First-principles data

B1 LuS / DFT-PBEsol (remark: doubtful) / λep 0.726
NiAs-type VP / DFT-PBEsol (remark: doubtful) / λep 0.387
fcc Al / DFT-PBEsol / λep 0.413 / electron MFP at room temperature 22.74 nm; vs expt.: electron–phonon coupling constant 0.38 (by McMillan's formula, inverted McMillan formula from Tc and the Debye temperature)
PdIn (Pm-3m) / DFT-r2SCAN / λep 0.491 / electron MFP at room temperature 9.515 nm
intermetallic ScAl3 (Pm-3m, No. 221), cell parameters taken from LiAl3 / DFT-r2SCAN / λep 0.174 / electron MFP at room temperature 27.64 nm
intermetallic ZrW2 (Fd-3m, No. 227), (110)-plane biaxial strain: +1% / DFT-PBEsol / λep 0.219 / electron MFP at room temperature 13.92 nm
Ba (Im-3m) / DFT-PBEsol / λep 0.273 / electron MFP at room temperature 9.324 nm
B2 RhAl / DFT-r2SCAN / λep 0.116 / electron MFP at room temperature 59.80 nm
Mo (Im-3m), +3% shear strain between [001] and [110] / DFT-r2SCAN / λep 0.422 / electron MFP at room temperature 13.16 nm; vs expt.: unstrained Mo (bcc, Im-3m): electron–phonon coupling constant 0.41 (by McMillan's formula, from McMillan equation with mu* = 0.13)
YAl2 (Fd-3m) / DFT-PBEsol / λep 0.406 / electron MFP at room temperature 6.204 nm
face-centered cubic Li / DFT-r2SCAN / λep 0.371 / electron MFP at room temperature 11.87 nm; vs expt.: Li (phase not stated): electron–phonon coupling constant 0.45 (point-contact (transport-like) lambda, free-electron model, point-contact spectroscopy)
rock-salt TaC (Fm-3m) / DFT-PBEsol / λep 0.763 / electron MFP at room temperature 4.737 nm; vs expt.: electron–phonon coupling constant 0.65 (rock salt, powder, by McMillan's formula, specific heat and Tc with McMillan formula)